| formula | space group | case | theory | remark | result | measured |
|---|---|---|---|---|---|---|
| SrTiF6 | - | (110) slab, thickness ≈ 9 Å, indices referred to the ordered cell | r2SCAN | - | electron affinity 4.8 eV | - |
| Na2MnTeO6 | R3, #146 | - | EV93 | - | largest local spin magnetic moment μ_spin 2.778 Bohr magnetons | - |
| Cs3RbTl2Cl10 | Pmm2, #25 | - | TASK | - | electron band mass 1.08 m0 | - |
| TmIn3 | Pm-3m, #221 | - | PET-OMat-S (machine-learned potential) | - | volume per atom 25 A^3/atom | volume = 23.72 Å³/atom (diffraction) |
| MgPbSSe | P-6m2, #187 | - | HSE06@PBE | - | calculated lowest direct bandgap 1.512 eV | - |
| RhPt2Zn | Cmmm, #65 | Va_Pt[0] defect, supercell size: 32 atoms, reference: pure elements | PBEsol | - | energy of formation 2.1 eV | - |
| zincblende GaSb | F-43m, #216 | Ru_Ga defect, 1 out of 16 | SCAN+rVV10 | - | total spin moment per cell 1 Bohr magnetons; largest local spin magnetic moment μ_spin 0.496 Bohr magnetons | - |
| TaPt2(001) surface | Cmcm, #63 | slab thickness = 9.5 Å | r2SCAN | - | E_vac − EF 4.9 eV | - |
| Ti3Se2 | I4/mmm | Cl substituting for Se, 1 in 10 | rVV10 | - | substitution energy -0.1 eV | - |
| Y2PtNiC | P4/mmm, #123 | Va_Ni[0] defect, supercell size: 30 atoms, reference: pure elements | LDA | doubtful: it includes the strain energy of another functional's geometry | energy of formation 3.3 eV | - |
| MnNi2Zn(110) surface | Fm-3m, #225 | slab thickness = 4.0 Å | r2SCAN | - | DOS within ~0.2 eV of EF 0.478 states/eV per atom; largest local spin magnetic moment μ_spin 4.119 Bohr magnetons | - |
| La2Pd2Au3 | C2/m | (001) surface, 20.1 Å film | HSEsol | - | calculated band-gap energy 0.0 eV | - |
| ordered Zr0.4Ti0.6N(010) surface | Immm, #71 | slab thickness = 8.8 Å | r2SCAN+SOC | doubtful: it includes the strain energy of another functional's geometry | surface energy σ 1.5 J m-2 | - |
| In6AsSb5 | P-1, #2 | S_Sb defect (site 3 of 3), 1 out of 10 | HSE06 | - | substitution energy -1.0 eV | - |
| CsRbPdH2 | Cmcm, #63 | - | PBEsol | doubtful | mean high-frequency relative permittivity 5.241; zero-frequency electronic refractive index (directional average) 2.289 | - |
| ordered Ta0.5Nb0.5W(110) surface | P4/mmm, #123 | slab thickness = 6.8 Å | r2SCAN | - | DOS within ~0.2 eV of EF 0.914 states/eV per atom | - |
| cinnabar CdTe | P3121 | Ru substituting for Cd, 1 in 12 | WC | - | total spin moment per cell 1.963 Bohr magnetons; largest local spin magnetic moment μ_spin 1.384 Bohr magnetons | - |
| CoPt3Se8 | R-3m, #166 | Pd_Pt defect, 16.7% Pd doping | TPSS | - | DOS within ~0.4 eV of EF 0.385 states/eV per atom | - |
| Heusler MgNi2In | Fm-3m | (110) surface, 6.5 Å film | r2SCAN | - | E_vac − EF 4.4 eV | - |
| ordered Hf0.375Zr0.625N | R-3m, #166 | Ta_Zr defect (site 3 of 3), 1 out of 10 | HSEsol | - | DOS within ~0.4 eV of EF 0.263 states/eV per atom | - |
| YPd3Au4 | I4/mmm, #139 | - | vdW-DF2 | doubtful: it includes the strain energy of another functional's geometry | ΔHf -0.3 eV atom⁻¹ | - |
| Hf2N2O(010) surface | P2_1/m, #11 | slab thickness = 5.1 Å | BEEF-vdW | doubtful: it includes the strain energy of another functional's geometry | surface energy σ 2.0 J m-2 | - |
| cubic TiS2 | Fd-3m | Ta substituting for Ti, 1 in 16 | PBEsol | - | substitution energy 0.5 eV | - |
| Ni3Te2Se4(010) surface | C2/m, #12 | slab thickness = 7.3 Å | r2SCAN | - | E_vac − EF 5.1 eV | - |